Simulation summary

[r2SCAN meta-GGA] ScPt4Al in Cmcm: volume = 15.5 Å3/atom
[r2SCAN meta-GGA] CuCo5Te8 in F-43m: volume = 21.9 Å3/atom
[r2SCAN meta-GGA] BaPt in Fm-3m: volume = 32.6 Å3/atom; vs experiment: BaPt (P63/mmc): volume = 30.01 Å³/atom (293 K, diffraction)
[HSE06 hybrid DFT] SiTeCl2 in Cmcm: volume = 39.8 Å3/atom
[r²SCAN+rVV10] CsAcO2 in P63/mmc: volume = 22.4 Å3/atom
[r2SCAN meta-GGA] Be2Sn3Se3S3Cl4 in P2/m: volume = 29.6 Å3/atom
[r2SCAN meta-GGA] GeS in P-421m: volume = 24.1 Å3/atom; vs experiment: GeS (Pnma): volume = 20.48 Å³/atom (diffraction)
[r2SCAN meta-GGA] Li4Ca2MgSi2N6 in C2/m: volume = 10.7 Å3/atom
[r2SCAN meta-GGA] Cd17Al2Si6O32 in P-1: volume = 13.2 Å3/atom
[r2SCAN meta-GGA] NaCu3Ti4O12 in P-1: volume = 10.8 Å3/atom
[r2SCAN meta-GGA] LaF3 in P63/mmc, no spin: volume = 13.7 Å3/atom; vs experiment: LaF3 (P63/mmc): volume = 13.70 Å³/atom (diffraction)
[r²SCANh] Y16MnGa15O48 in P1: volume = 11.0 Å3/atom
[r2SCAN meta-GGA] Th4Mg3Si2 in Amm2: volume = 26.5 Å3/atom
[HSE06 hybrid DFT] ScAlN2 in P3m1: volume = 11.2 Å3/atom
[r2SCAN meta-GGA] Ag3Mg7Al2Te12 in I-42m: volume = 32.6 Å3/atom
[r2SCAN meta-GGA] Hf5Pt2Cu3In3Sn2 in Cm: volume = 20.3 Å3/atom